{"compound": "TiNi3Al2", "space_group": "P-3m1", "system": "(11-20) surface, 8.2 Å film", "method": "PBEsol", "N(E) within ~0.2 eV of E_F [states/eV per atom]": 0.585}
{"compound": "MgSiO3 (magnesium metasilicate)", "space_group": "R32, rhombohedral", "system": "neutral Mg_{Si}, 40-atom supercell", "method": "PBE", "total magnetic moment per cell [μ_B]": 2, "highest spin moment of any atom [μ_B]": 0.256}
{"compound": "Zn2SeS", "space_group": "P3m1", "system": "Al substituting for Zn (next to 3 S and 1 Se), 1 in 16", "method": "PBEsol", "remark": "doubtful", "total magnetic moment per cell [μ_B]": 0.127, "highest spin moment of any atom [μ_B]": 0.012}
{"compound": "2H-tungsten disulphide", "system": "nanosheet, 2-layer slab", "method": "HSE06@PBE", "calculated smallest valence-to-conduction band gap at the same k-point [eV]": 2.313, "experimental value": "bulk WS2 (P63/mmc): smallest direct gap = 2.0 eV (300 K, A exciton transition energy, exciton binding not added)"}
{"compound": "ordered Ga0.5Al1.5O3", "space_group": "R3, rhombohedral", "system": "Si_{Al} (site 1 of 3), 8.33% Si doping", "method": "PBE", "lattice constant a [Å]": 4.887, "c [Å]": 13.28, "doped-site bond distance d_avg, averaged over the 6 nearest neighbours [Å]": 1.826, "atomic volume change ΔΩ/Ω_0 [%]": 0.879}
{"compound": "HfZr2N4", "space_group": "I-42d, tetragonal", "method": "PBEsol", "total (electronic + ionic) dielectric constant": 17}
{"compound": "Ni3Te2", "space_group": "P21/m, monoclinic", "method": "PBE", "lattice constant a [Å]": 6.125, "cell length b [Å]": 3.820, "c [Å]": 7.577, "D_calc [g/cc]": 8.082, "average nearest-neighbor distance ⟨d_NN⟩ [Å]": 2.547, "β (conventional cell) [degrees]": 91.43, "experimental value": "a = 7.538, b = 3.793, c = 6.088 Å (database entry of the structure in J. Alloys Compd. 376, on the paper's own axes)"}
{"compound": "wurtzite aluminum arsenide", "space_group": "P63mc, hexagonal", "method": "RPBE", "calculated smallest valence-to-conduction band gap at the same k-point [eV]": 1.853, "experimental value": "AlAs (cubic, F-43m): smallest direct gap = 2.95 eV"}
{"compound": "ordered W0.5Mo0.5Te2", "space_group": "P-6m2, hexagonal", "method": "LDA", "calculated largest energy gap near the Fermi level [eV]": 0.726, "calculated gap between the highest occupied and lowest unoccupied levels [eV]": 0.726}
{"compound": "WTi2VO8", "space_group": "Cmm2, orthorhombic", "system": "neutral Vac_{O} (site 1 of 4), 24-atom supercell", "method": "r2SCAN", "N(E) within ~0.4 eV of E_F [states/eV per atom]": 0.301, "spin polarisation in the vicinity of the Fermi level [%]": 57.08, "total magnetic moment per cell [μ_B]": 5.998, "highest spin moment of any atom [μ_B]": 1.622}
{"compound": "CsGeBr2Cl", "space_group": "Cm", "method": "r2SCAN", "smallest interatomic separation [Å]": 2.339}
{"compound": "Ti2CO2", "space_group": "I-4m2", "system": "sheet, 1 layer", "method": "optB88-vdW", "ionisation energy [eV]": 7.1}
{"compound": "CaBe2Ge2", "space_group": "Cmme, orthorhombic", "method": "PBEsol", "lattice constant a [Å]": 5.646, "cell length b [Å]": 5.655, "c [Å]": 9.810}
{"compound": "tetragonal γ-lithium aluminum oxide(001)", "system": "film 6.3 angstroms in thickness", "method": "HSE06@PBE", "calculated bandgap energy [eV]": 5.5}
{"compound": "ordered NiGe0.5Si0.5(010)", "space_group": "Pmc21, orthorhombic", "system": "film 16.9 angstroms in thickness", "method": "PBE", "electron work function [eV]": 4.1}
{"compound": "TiIrO4", "space_group": "Cmmm, orthorhombic", "method": "PBE", "lattice constant a [Å]": 6.480, "cell length b [Å]": 6.529, "c [Å]": 3.086}
{"compound": "Hf2Zr2CN3", "space_group": "P-3m1, trigonal", "method": "PBEsol", "bulk modulus [GPa]": 263}
{"compound": "zinc-blende InSb", "space_group": "F-43m", "system": "(110) surface, 11.6 Å film", "method": "PBE", "CBM depth below vacuum [eV]": 3.9, "experimental value": "electron affinity = 4.59 eV (single crystal, (110) face, photoelectric threshold minus gap)"}
{"compound": "9R lithium metal", "system": "neutral V_{Li} (site 1 of 2), 48-atom supercell", "method": "PBEsol", "N(E) within ~0.4 eV of E_F [states/eV per atom]": 0.466}
{"compound": "cuprite copper(I) oxide", "system": "Ni_{Cu}, site fraction 1/16", "method": "PBEsol", "total magnetic moment per cell [μ_B]": 0.994, "highest spin moment of any atom [μ_B]": 0.422}
{"compound": "Fe4CoPtNi2", "space_group": "P4/mmm, tetragonal", "system": "Ga_{Ni} (next to 8 Fe and 4 Pt), site fraction 1/8", "method": "LDA", "remark": "doubtful: it includes the strain energy of another functional's geometry", "substitution energy E_sub [eV]": -0.6}
{"compound": "Zr4CuHg", "space_group": "P4/mmm", "system": "(101) surface, 12.4 Å film", "method": "PBE", "average nearest-neighbor distance ⟨d_NN⟩ [Å]": 2.956, "vertical distance between the film's topmost and bottommost nuclei [Å]": 11.10, "smallest interatomic separation [Å]": 2.809}
{"compound": "L12 Fe3Pt", "space_group": "Pm-3m", "system": "(111) surface, 8.5 Å film", "method": "PBEsol", "specific surface energy [J m-2]": 2.2}
{"compound": "ordered BaSe0.75S0.25", "space_group": "Pm-3m, cubic", "method": "PBE", "E_form [eV/atom]": -2.1}